Computed values

crystal; space group; system; functional; remark; result; experiment
MgZnO2; R-3m; -2% biaxial strain in the (0001) plane; DFT (PBE); -; "directional harmonic mean hole mass ⟨1/mh*⟩⁻¹ 1.138 m_0; strain energy 9.023 meV atom⁻¹; average of the two in-plane principal stresses (tension taken as positive) -7.220 GPa"; -
Ge3Hf3N8; P-6; -; DFT (PBEsol); -; directional harmonic mean hole mass ⟨1/mh*⟩⁻¹ 1.294 m_0; -
Al₄SSe₃; No. 156; -; PBE+D3(BJ); -; "directional harmonic mean hole mass ⟨1/mh*⟩⁻¹ 0.462 m_0; GH 18.79 GPa; VRH-averaged elastic modulus E 47.03 GPa; C11 97.06 GPa; C12 25.75 GPa"; -
AlInLaO₆Sc; No. 82; -; DFT (PBEsol); -; directional harmonic mean hole mass ⟨1/mh*⟩⁻¹ 1.136 m_0; -
rhombohedral MoS₂; -; (0001)-plane biaxial strain: +1%, cell clamped out of plane; non-SCC DFTB+LJ (tight binding); -; directional harmonic mean hole mass ⟨1/mh*⟩⁻¹ 0.619 m_0; unstrained MoS2 (2H, P63/mmc): hole mass = 0.8 m_e (in the basal plane, 20 K, ARPES)
Ag3PS4; Pmn21; +3.6% biaxial strain in the (001) plane, other dimensions held; DFT (r2SCAN); -; "directional harmonic mean hole mass ⟨1/mh*⟩⁻¹ 0.951 m_0; strain energy 19.04 meV atom⁻¹; average of the two in-plane principal stresses (tension taken as positive) 3.701 GPa"; -
O₂SnZn; No. 129; -; DFT (LDA); -; directional harmonic mean hole mass ⟨1/mh*⟩⁻¹ 0.638 m_0; -
La2O2Se; P-3m1; -1% uniaxial strain along [0001]; TPSS; -; directional harmonic mean hole mass ⟨1/mh*⟩⁻¹ 1.000 m_0; -
GaN₃ScY; No. 44; -; DFT (LDA); doubtful; directional harmonic mean hole mass ⟨1/mh*⟩⁻¹ 0.454 m_0; -
Ga₂N₅Y₃; No. 12; -; DFT (PBEsol); -; directional harmonic mean hole mass ⟨1/mh*⟩⁻¹ 0.490 m_0; -
Al₃O₆Sc; No. 146; (0001) plane strained biaxially by -1%; DFT (PBEsol); doubtful; directional harmonic mean hole mass ⟨1/mh*⟩⁻¹ 2.886 m_0; -
AlO₃Y; No. 140; -; revPBE; doubtful; directional harmonic mean hole mass ⟨1/mh*⟩⁻¹ 0.987 m_0; -
Ca₂F₂O; No. 65; with the lattice vectors of Sr₂OF₂; DFT (PBEsol); doubtful; directional harmonic mean hole mass ⟨1/mh*⟩⁻¹ 3.228 m_0; -
Ga4Al3As7; R3m; -; DFT (LDA); -; directional harmonic mean hole mass ⟨1/mh*⟩⁻¹ 0.140 m_0; -
PtS₄Sn; -; 2D slab, uniaxial strain of +3% parallel to the shortest primitive vector; DFT (LDA); doubtful; directional harmonic mean hole mass ⟨1/mh*⟩⁻¹ 0.491 m_0; -
InO₇ScSi₂; No. 5; strained +2.25% in shear between [010] and [001]; DFT (PBE); -; directional harmonic mean hole mass ⟨1/mh*⟩⁻¹ 2.507 m_0; -
CuAu-I AlAs₂Ga; -; (001) plane strained biaxially by -0.5%; DFT (PBE); -; "directional harmonic mean hole mass ⟨1/mh*⟩⁻¹ 0.137 m_0; strain energy 0.428 meV atom⁻¹; average of the two in-plane principal stresses (tension taken as positive) -0.543 GPa"; -
La₂Li₂O₁₀Ti₃; No. 139; (110) plane strained biaxially by -0.75%; DFT (PBEsol); -; "directional harmonic mean hole mass ⟨1/mh*⟩⁻¹ 1.427 m_0; strain energy 1.156 meV atom⁻¹; average of the two in-plane principal stresses (tension taken as positive) -1.847 GPa"; -
GeO₈SiSn₂; No. 35; -; DFT (PBEsol); -; "directional harmonic mean hole mass ⟨1/mh*⟩⁻¹ 1.480 m_0; GH 116.7 GPa; VRH-averaged elastic modulus E 297.0 GPa"; -
NiO₆Pb₂W; No. 225; -; mBJ; doubtful; directional harmonic mean hole mass ⟨1/mh*⟩⁻¹ 0.762 m_0; -
S₅SeW₃; -; 2D slab, uniaxial strain of +2.25% parallel to the shortest primitive vector; BLYP; -; directional harmonic mean hole mass ⟨1/mh*⟩⁻¹ 2.388 m_0; -
alpha-quartz-type AlO₄P; -; -; DFT (LDA); doubtful; directional harmonic mean hole mass ⟨1/mh*⟩⁻¹ 3.866 m_0; -
MgO₄Zn₃; No. 25; -; BLYP+D3; doubtful; directional harmonic mean hole mass ⟨1/mh*⟩⁻¹ 0.636 m_0; -
AlIn₃N₄; No. 6; (001) plane strained biaxially by -1.5%; DFT (r2SCAN); -; "directional harmonic mean hole mass ⟨1/mh*⟩⁻¹ 0.293 m_0; strain energy 5.708 meV atom⁻¹; average of the two in-plane principal stresses (tension taken as positive) -4.105 GPa"; -